When PrMnO3 (space group Pnma) is calculated with HSE06 (remark: 4f levels left out), the band gap by HSE06 is 1.31 eV. Experimentally, it has a band gap of 1.0 eV (perovskite, 30 K, pump-probe reflectance action spectrum). We ran r²SCAN on EuBeCl4 (space group I41/amd) and found that its density is 3.30 g/cm³, its energy above competing phases is 4 meV/atom and its cohesive energy is 4.06 eV/atom. When Li3Mn2CAs2 (space group C2/m) is calculated with r²SCAN, the magnetic moment is 0.00 μB/atom. We ran r²SCAN+U fit to orders, Monte Carlo on barium monoferrite (BaFe2O4) (space group P-62c) (transition: Néel) and found that its Néel temperature by the fit to orders is 870 K. Experimentally, BaFe2O4 (orthorhombic, Cmc21) has a Néel temperature of 880 K. When Sc2AlSi2 (space group P4/mbm) (compare: elements) is calculated with RPBE, the volume in RPBE is 17.86 Å³ per atom and the formation energy in RPBE is -0.678 eV per atom. We ran r²SCAN on Rb2Au2ZnAs2 (space group C2/m) and found that its volume is 34.4 Å³/atom. When AcTeF (space group P-6m2) is calculated with r²SCAN+rVV10, the density is 7.86 g/cm³ and the cohesive energy is 5.58 eV/atom. When Ni6Sn2Si (space group P-62m) is calculated with r²SCAN, the volume is 13.2 Å³/atom. We ran PBE on tetragonal CeC2 (space group I4/mmm) and found that its density is 6.07 g/cm³, its energy above competing phases is 53 meV/atom, its cohesive energy is 6.86 eV/atom and its states at Fermi level is 1.31 per eV per atom. In the lab, CeC2 (I4/mmm) shows a density of 5.47 g/cm³. We ran r²SCAN on MnIr3Pt2Cu2 (space group P4mm) and found that its formation energy is -0.19 eV/atom. When TlAgCdSe2 (space group P-3m1) is calculated with r²SCAN+rVV10, the formation energy is -0.43 eV/atom. When Cs2NaBiO4 (space group P2_1/m) is calculated with PBE, the formation energy is -1.26 eV/atom.